Simulation summary

Task: estimate the DFT-r2SCAN result for Ti4CN3 (Cmmm, #65) (under biaxial strain of -1% in the (001) plane).
Answer: length of lattice vector a 5.973 Å, cell length b 8.440 Å, length of lattice vector c 3.027 Å, density 5.343 g/cm³, average nearest-neighbour interatomic distance 2.106 Å and d_min(Ti–first shell) 2.092 Å

Q: What does DFT-r2SCAN give for ReSTe (F-43m, #216)?
A: The calculated smallest valence-to-conduction band gap at the same k-point is 0.788 eV.

Q: What does PBE+U give for YCr4Ni3O12 (Im-3, #204)?
A: The formation energy is -2.0 eV/atom.

Task: estimate the DFT (LDA) result for AlSb (Cmcm, #63).
Answer: calculated electronic band gap 0.0 eV
Experiment gives AlSb (F-43m) a band gap of 1.62 eV (300 K).

Task: estimate the DFT-PBEsol result for an ultrathin sheet of TlI (biaxial in-plane strain ε = +2%).
Answer: directionally averaged hole effective mass (harmonic mean) 0.320 m_e, ΔE vs. the undeformed cell 4.595 meV/atom and avg. in-plane σ_2D (tension > 0) 0.592 N/m

Q: What does MACE-MPA-0 (machine-learned potential) give for SiGe (I-4m2, #119) (remark: without LO-TO splitting)?
A: The highest Γ-point phonon frequency is 412 cm⁻¹.
In experiments on Si0.5Ge0.5 (diamond-type random alloy, Fd-3m), the highest zone-centre phonon is 490 cm⁻¹ (film, 300 K, Raman scattering).

Q: What does DFT-PBEsol give for RbAgCl2 (P-3m1)?
A: The volume is 26 Å³ per atom.

Task: estimate the r2SCAN+rVV10 result for HfSnSe4 (P-3m1).
Answer: conduction-band effective mass 0.37 m_e